Simulation summary

MACE-MPA-0+D3(BJ) (machine-learned potential) gives Sr<sub>2</sub>InO<sub>3</sub>Cl [#129] a V/N of 17 Å^3/atom. LDA+SOC predicts that IrRh2 [Immm] has a computed E<sub>g</sub> of 0.0 eV. Measurements on unstrained GaN (P63mc) find a volume of 11.52 Å³/atom (diffraction). PBEsol gives zinc-blende GaN [F-43m] (-0.8% biaxial strain in the (001) plane) a V/N of 11 Å^3/atom. DSH predicts that Mg<sub>3</sub>ZnO<sub>4</sub> [#44] (at 8 GPa) has a computed E<sub>g</sub> of 6.2 eV. PET-OMat-S (machine-learned potential) predicts that Mo<sub>4</sub>Pt [#166] (remark: without LO-TO splitting) has an ω<sub>max</sub>(Γ) of 211 cm⁻¹. HISS gives ordered Cd0.2Hg0.8S0.2Se0.2Te0.6 [Cm] a V/N of 31 Å^3/atom. SCAN+rVV10 predicts that BaPdO3 [P6322] has a formation enthalpy of -1.7 eV/atom. In the lab, MgSiO3 (R-3) shows a volume of 8.75 Å³/atom (diffraction). SOGGA gives akimotoite (magnesium metasilicate) [#148] a V/N of 9 Å^3/atom.